Computed values

Compound; Space group; System; Method; Remark; Result; measured
YOF; F-43m; on the lattice of LaOF; HSE06; -; calculated smallest direct gap 6.357 eV; unstrained YOF (R-3m): band gap 7.2 eV (powder)
CsRbPb2STe2; #8; +1.8% shear strain between [001] and [010]; r2SCAN; -; calculated smallest direct gap 1.583 eV; -
MgAuAs; P63mc; -; PBEsol; without LO-TO splitting; highest zone-center phonon 217 cm⁻¹; -
NiAgCu2; #99; -; PBEsol; without LO-TO splitting; highest zone-center phonon 260 cm⁻¹; -
ordered Ga2CS0.5Se0.5; #82; on the lattice of Al4C2SSe; LDA; -; calculated smallest direct gap 1.256 eV; -
ordered Sn0.5Ge0.5O2; #119; +2% biaxial strain in the (001) plane, other dimensions held; SCAN+rVV10; -; "energy relative to the unstrained cell 9.808 meV/atom; mean in-plane stress, positive in tension 7.414 GPa"; -
NiZnSi; #131; -; SevenNet-0 (machine-learned potential); -; formation energy -0.24 eV per atom; -
AgScSe2; #122; on the lattice of AgInSe2; r2SCAN; -; lowest optical phonon at the zone centre (negative if imaginary) 27.26 cm⁻¹; -
Ag4C2S5O; #1; -; PBEsol; doubtful: the cell and its end members may not have kept one structure; energy of mixing from Ag2CO3 and Ag2CS3 in the P21/m structure -9.414 meV/atom; -
ordered Cd0.75Zn0.25O; #215; +1% biaxial strain in the (110) plane, other dimensions held; HSE06; without LO-TO splitting; highest zone-center phonon 496 cm⁻¹; -
Ti4Ta4CrMo; #2; -3.6% biaxial strain in the (001) plane; SOGGA11; -; volume 16.7 Å³ per atom; -
Ta3Ru; Cmcm; -; optB88-vdW; -; density of states within about 0.2 eV of the Fermi level 0.518 states/eV per atom; -
Ba2AuP; #225; -; mBJ; -; hole mass (harmonic mean over directions) 0.361 m_e; -
ordered BePbP0.5As1.5; #5; -; HSE06; -; mean distance from Pb to its 4 nearest neighbours 2.673 Å; -
ordered ZnS0.4Se0.2Te0.4; #119; -; PBEsol; -; lowest optical phonon at the zone centre (negative if imaginary) 43.80 cm⁻¹; -
CdN6; #5; -; r2SCAN; -; "density 3.255 g/cm³; mean distance to the nearest neighbour 1.315 Å; β of the conventional cell 102.6 °; shortest distance from Cd to its first shell of neighbours 2.212 Å"; CdN6 (Pbca): density 3.24 g/cm³
LiAgSc2Te4; #82; -; r2SCAN; -; "density 4.377 g/cm³; mean distance to the nearest neighbour 2.798 Å; lattice constant a 6.492 Å; lattice constant c 12.88 Å; mean distance from the Sc site to its 4 nearest neighbours 2.793 Å"; -
Y3Zr3Sb2As4; #2; -; PBEsol; -; volume 23.0 Å³ per atom; -
SrPtGe2Si; #107; -; PBEsol; -; "density of states within about 0.2 eV of the Fermi level 0.330 states/eV per atom; shear modulus (Hill average) 43.62 GPa; Young's modulus (Hill average) 113.6 GPa; elastic constant C11 145.8 GPa; elastic constant C12 61.47 GPa; elastic constant C13 74.22 GPa"; -
MnCo; #51; at 4 GPa; SOGGA; -; volume 9.8 Å³ per atom; -
LuInC3N6; #161; -; PBEsol; -; "mean electronic relative permittivity 4.026; long-wavelength refractive index (mean over directions) 2.007; birefringence (extraordinary less ordinary index) 0.589"; -
YScCu2Ge2; #156; on the lattice of YScAu2Ge2; PBEsol; -; lowest optical phonon at the zone centre (negative if imaginary) 73.58 cm⁻¹; -
TaTiMoRh; #99; -; optB88-vdW; -; "density of states within about 0.2 eV of the Fermi level 0.543 states/eV per atom; mean Fermi velocity 2.997 10⁵ m/s"; -
Pt2Ag; #139; -; HSE06; -; "density of states within about 0.2 eV of the Fermi level 0.765 states/eV per atom; mean Fermi velocity 4.912 10⁵ m/s"; -
Pt2AgGa; P4/mmm; -; PBEsol; -; "lowest optical phonon at the zone centre (negative if imaginary) 68.64 cm⁻¹; resistivity from phonons at 300 K (in the basal plane) 4.194 μΩ cm; resistivity from phonons at 300 K (along c) 3.262 μΩ cm; electron-phonon coupling constant λ 0.154; electrons' mean free path at 300 K 33.35 nm"; -
Mg2Cu2SnSb; #115; -; PET-OMAD-S (machine-learned potential); -; "transverse speed of sound in a polycrystal 2.549 km/s; elastic Debye temperature 314.2 K"; -
LiPbN; #186; -; r2SCAN; -; volume 17.1 Å³ per atom; -
MoSiGe; P3212; at 6 GPa; optB88-vdW; -; volume 14.2 Å³ per atom; -
NiAgSn8; C222; -; r2SCAN; -; lowest optical phonon at the zone centre (negative if imaginary) 37.36 cm⁻¹; -
ordered Zn0.5Cd0.5Cl2; #17; -; PET-MAD-S 1.6 (machine-learned potential); -; volume 27.8 Å³ per atom; -
TiSHBr; #160; -; DD-r2SCANH; -; calculated band gap 1.96 eV; -
Zr2PdAu3; #99; -; r2SCAN+SOC; -; formation energy -0.76 eV per atom; -